DFT results

1. YNi6P4 [P-6m2]: HSE06 (remark: doubtful: it includes the strain energy of another functional's geometry) formation energy per atom -0.75 eV per atom
2. LaRu2Si2N [I4/mmm]: vdW-DF2 DOS near E_F (about ±0.4 eV) 0.367 states/eV per atom
3. HfOsCoGa [F-43m]: HSE06 arithmetic mean of the Voigt and Reuss shear moduli 121.6 GPa, VRH Young's modulus 307.6 GPa, C11 358.0 GPa, C12 147.6 GPa, C44 134.0 GPa, Poisson's ratio (Hill) 0.265
4. LaCuSe2 [R-3m]: rev-vdW-DF2 formation energy per atom -1.12 eV per atom
5. Li3VTe4 [P-43m]: HSE06 computed direct band gap 2.064 eV
6. SiSe2 [Ibam], at 4 gigapascals: r2SCAN+D3(BJ) lowest zone-center optical phonon frequency (negative if imaginary) 83.68 cm^-1
7. ordered BaCd2PSb0.5As0.5 [I4mm], lattice fixed to that of Ba2Ca4P2SbAs: r2SCAN nearest-neighbor distance averaged over all atoms 2.926 Å, average distance from the Cd site to its 2 nearest neighbors 2.733 Å
8. chalcopyrite AgGaS2 [I-42d], -3% biaxial strain in the (001) plane: MS0 cell volume per atom 21.1 Å3/atom [experimental value: unstrained AgGaS2 (I-42d): volume 21.30 Å³/atom (diffraction)]
9. MgZn5Se6 [P3m1]: PBE0 computed electronic band gap 3.22 eV
10. Ca8Cu3Ag [P422]: HSE06 cell volume per atom 30.5 Å3/atom
11. Bi2O2Se [I4/mmm]: LDA cell volume per atom 18.1 Å3/atom [experimental value: volume 18.49 Å³/atom (diffraction)]
12. NaAgGa2Te4 [I-4]: TPSSh computed electronic band gap 1.44 eV